Compound  Symmetry  Method  Result  measured
cubic SrTiO3  Pm-3m  HSEsol  calculated bandgap 3.13 eV  band gap = 3.24 eV (powder, diffuse reflectance)
SrPbO$_2$  P4/mmm  PBE  harmonic mean of the directional hole effective masses 0.120 m₀; polycrystalline shear modulus in the Voigt-Reuss-Hill approximation 48.65 GPa; E$_{Hill}$ 123.1 GPa; elastic stiffness constant C$_{11}$ 150.4 GPa; elastic stiffness constant C$_{12}$ 61.45 GPa  -